Computed values

crystal, space group, case, theory, remark, result, lab value
orthorhombic Ga₂In₂B₂AsSb₅, Pmm2, at 3 GPa, r²SCAN, -, distance from Ga to its farthest first-shell neighbor 2.596 Å; (V − V0)/V0 -4.265 %, -
As4S3Te3, -, "sheet, -1.5% biaxial strain in its plane", GGA-PBEsol, -, average distance from each atom to its closest neighbor 2.535 Å; thickness t measured between outermost atomic centres 6.926 Å; smallest first-neighbour distance of arsenic 2.344 Å; distance from As to its farthest first-shell neighbor 3.265 Å, -
β-molybdenum disilicide, -, -, GGA-PBEsol, -, V/N 13.3 Å^3/atom, MoSi2 (I4/mmm): volume 13.42 Å³/atom (diffraction)
hexagonal ordered Ta₀.₅Nb₀.₅C, P6̄m2, at 20 GPa, r²SCAN, -, theoretical energy gap 0.00 eV, -
CaMnF6, P312, -, OFR2, -, maximum spin magnetic moment on a single atom 2.682 μB; energy difference ΔE with respect to the R3̄ phase 4.92 meV/atom, -
orthorhombic Ta₂Nb₃Pt, Cmmm, -, optB88-vdW, -, N(E) within ~0.2 eV of EF 0.850 states/eV per atom, -
beta-lutetium pyrosilicate, -, +2.25% shear strain between [001] and [010], vdW-DF-cx, -, theoretical smallest valence-to-conduction band gap at the same k-point 4.714 eV, "unstrained Lu2Si2O7 (C2/m): optical gap 7.15 eV (10 K, exciton peak in synchrotron VUV luminescence excitation)"
Sc2Ni6B, Fm-3m, +1.6% uniaxial strain along [110], r²SCAN, -, theoretical energy gap 0.00 eV, -
2H-tungsten diselenide, -, +2.25% shear strain between [1-100] and [11-20], DD-RSH-CAM, -, theoretical energy gap 1.48 eV, "unstrained WSe2 (layer-type, P63/mmc): band gap 1.2 eV"
monoclinic ordered In₀.₅Al₀.₅Se, Cm, -, r²SCAN, -, a-axis lattice constant 6.345 Å; unit-cell parameter b 12.49 Å; cell length c 6.396 Å; crystallographic density Dx 4.501 g/cc; average distance from each atom to its closest neighbor 2.542 Å; interaxial angle β in the conventional cell 119.2 °, -
monoclinic CoFe₂Se₄, C2/m, -, vdW-DF2, doubtful, ΔHf -0.18 eV atom⁻¹, -
BiInO3, Pna21, -0.8% uniaxial strain along [010], r²SCAN, -, hole effective mass (harmonic mean over directions) 2.378 mₑ; E_strained − E_unstrained 0.430 meV/atom; uniaxial stress (tension positive) -1.077 GPa, -
tetragonal Mg₄CeNdSi₄, I4/mmm, -, PBEsol+SOC, -, net magnetic moment μ 0.39 μ_B/atom, -
rhombohedral aluminum carbide, -, +3.6% shear strain between [1-100] and [11-20], rMGGAC, doubtful, conduction-band effective mass 0.36 mₑ, -
tetragonal MgCdZnSnS₄, I4̄, -, CAM-B3LYP, -, theoretical smallest valence-to-conduction band gap at the same k-point 5.094 eV, -
monoclinic ordered LiSrAs₀.₇₅P₀.₂₅, Pm, at 1 GPa, BEEF-vdW, -, V/N 22.6 Å^3/atom, -
Na3P, Pm-3m, -, HSE06, -, "C44 2.66 GPa; ν_VRH 0.293; speed of sound (longitudinal, polycrystalline) 4.855 km/s; transverse acoustic velocity vT in polycrystalline form 2.629 km/s; θD from elastic constants 253.1 K", -
hexagonal UPdZn, P6̄2m, -, SevenNet-0 (machine-learned potential), not the ground state, V/N 18.9 Å^3/atom, -
tetragonal SrCaMgSi₇, P4̄m2, -, PET-OMat-S (machine-learned potential), without LO-TO splitting, ω_max(Γ) 350 cm^-1, -
trigonal HfSn₂SSe₅, P3m1, -, r2SCAN+D3(BJ), -, theoretical energy gap 0.92 eV, -
cubic RbKZnSe, F4̄3m, -, GGA-PBEsol, without LO-TO splitting, ω_max(Γ) 110 cm^-1, -
MnFe3N4, Pc, -, r²SCAN, doubtful, ΔHf -0.10 eV atom⁻¹, -
chalcopyrite zinc silicon arsenide, I4̄2d, -1.2% biaxial strain in the (110) plane, r²SCAN, -, V/N 21.1 Å^3/atom, -
tetragonal Pd₂B, I4/mcm, -, MS-B86bl, -, ΔHf -0.14 eV atom⁻¹, -